Benchmark for C2H2N2S2 (Pbca)

Volume: lab: 14.53 Å³/atom (296 K, diffraction) | calculated: rVV10 13.99 Å³/atom; r²SCAN+D3(BJ)-ATM 14.2 Å³/atom; HSE06+D3(BJ) 14.04 Å³/atom; DFT (LDA) 12.8 Å³/atom; r²SCAN+D3(BJ) 14.05 Å³/atom